Calculated properties

Q: What does HSE06 hybrid DFT give for a two-dimensional structure of YFBr₂?
A: The ionisation energy is 8.28 eV.

Task: estimate the HSE06 hybrid DFT result for the (11-20) surface of Cd3HgTe4 in P3m1 (11.5 Å film).
Answer: ionisation energy 5.70 eV

Task: estimate the r2SCAN+D3(BJ) result for the (100) surface of CuLaO₃ in Pbcm (film 8.0 angstroms in thickness).
Answer: ionisation energy 5.08 eV

Q: What does r2SCAN+D3(BJ) give for a two-dimensional structure of Hf₃S₄SeTe in Cm (2L) (remark: doubtful)?
A: The ionisation energy is 5.38 eV.

When CsPbI3 (orthorhombic perovskite, Pnma) is measured, the ionisation energy is 6.25 eV (film, UPS with fitted band onset).
Task: estimate the HSE06 hybrid DFT result for the (110) surface of CsPbI₃ (caesium lead triiodide) in Cmcm (film 9.0 angstroms in thickness).
Answer: ionisation energy 6.09 eV

Q: What does HISS give for the (010) surface of Li₂BrI in Cm (film 4.3 angstroms in thickness)?
A: The ionisation energy is 8.00 eV.

Task: estimate the PBEsol+D3(BJ) result for the (101) surface of Be₂BaN₂ in I4/mcm (film 9.3 angstroms in thickness).
Answer: ionisation energy 3.14 eV

Task: estimate the r2SCAN meta-GGA result for the (001) surface of AgYSe₂ in P-42₁m (film 8.6 angstroms in thickness).
Answer: ionisation energy 5.70 eV

Q: What does MS-PBEl give for the (010) surface of AgHg2InS4 in Cm (6.2 Å film)?
A: The ionisation energy is 5.46 eV.

Q: What does r2SCAN meta-GGA give for the (010) surface of AlGaInP₃ in Cc (film 11.9 angstroms in thickness)?
A: The ionisation energy is 5.55 eV.

Task: estimate the r2SCAN+rVV10 result for the (010) surface of AlGa₃SeTe₅ in Cm (film 8.3 angstroms in thickness).
Answer: ionisation energy 5.56 eV

Task: estimate the HSE06 hybrid DFT result for the (010) surface of Zn₃CdS₄ in Cm (film 9.6 angstroms in thickness).
Answer: ionisation energy 6.74 eV